Calculated properties

DFT (r2SCAN) gives tetragonal SrPbCl₄ in P4/mmm, No. 123 a mean electronic dielectric constant ε∞ of 3.484, a static refractive index n(0) averaged over directions of 1.867 and a Δn (ne − no) of -0.032.
RS-DDH predicts that orthorhombic Na₂LiTlI₄ in Cmmm, No. 65 (+0.5% (010) biaxial strain) has a calculated band gap of 4.28 eV.
DFT (PBEsol) gives orthorhombic Lu₂S₂Te in Immm, No. 71 a frequency of the highest optical mode at Γ in the computed cell of 326.4 cm^-1.
DFT (r2SCAN) predicts that tetragonal BaEu₄Y in P4/mmm, No. 123 (remark: doubtful: it relaxed to a cell whose proportions differ from the given one's by over 8%) has an average DOS within approximately ±0.2 eV of the Fermi level of 1.273 states/eV per atom, a near-EF spin polarization of 28.76 % and a largest single-site spin moment (m_max) of 7.414 Bohr magnetons.
DFT (PBEsol) gives Na4BaP2 in R-3m (remark: doubtful) a static dielectric constant κ of 23.0.
AM05 predicts that Y3NiAl3Ge2 in P-62m has an average DOS within approximately ±0.2 eV of the Fermi level of 0.491 states/eV per atom.
r2SCAN+D3(BJ)-ATM predicts that thortveitite (Sc₂Si₂O₇) in C2/m, No. 12 has a static dielectric constant κ of 9.7.
hybrid DFT (HSE06) predicts that monoclinic Zn₃PdAg in C2/c, No. 15 (pressurized to 7.5 GPa) has a lowest optical phonon frequency at Γ (imaginary shown as negative) of 55.37 cm^-1.
hybrid DFT (HSE06) predicts that rhombohedral Ga₆Si₅ in R3̄c, No. 167 (in the Al₆Si₅ lattice) (remark: without LO-TO splitting) has a highest-frequency Γ mode without LO–TO splitting of 421 cm^-1.
hybrid DFT (HSE06) predicts that Cu3Zn2Al in Cmmm has an average DOS within approximately ±0.2 eV of the Fermi level of 0.157 states/eV per atom.
DFT (r2SCAN) predicts that orthorhombic GaAl₅Sb₆ in C222, No. 21 has a lowest optical phonon frequency at Γ (imaginary shown as negative) of 63.53 cm^-1, an average lattice thermal conductivity at 300 K of 39.50 W/m-K and a mean κ_lat of the monoisotopic crystal at T = 300 K of 40.46 W/m-K.
SOGGA gives Ba2YAsO6 in Fm-3m (remark: without LO-TO splitting) a highest-frequency Γ mode without LO–TO splitting of 746 cm^-1.
DFT (PBEsol) predicts that rhombohedral AgScSe₂ in R3̄m, No. 166 has a volume of 25.5 A^3/atom.
DFT-LDA gives tetragonal Pb₄CoCuAg₂N₂ in I4/mmm, No. 139 an average DOS within approximately ±0.2 eV of the Fermi level of 0.472 states/eV per atom.
When CaMg2Sb2 (P-3m1) at ambient pressure is measured, the volume is 28.51 Å³/atom (diffraction). DFT-LDA gives CaMg2Sb2 in P-3m1 (at 2 GPa) a volume of 25.7 A^3/atom.
DFT (PBEsol) predicts that LiSb3O4I2 in Amm2 has a lowest optical phonon frequency at Γ (imaginary shown as negative) of 58.06 cm^-1, a mean electronic dielectric constant ε∞ of 7.803 and a static refractive index n(0) averaged over directions of 2.793.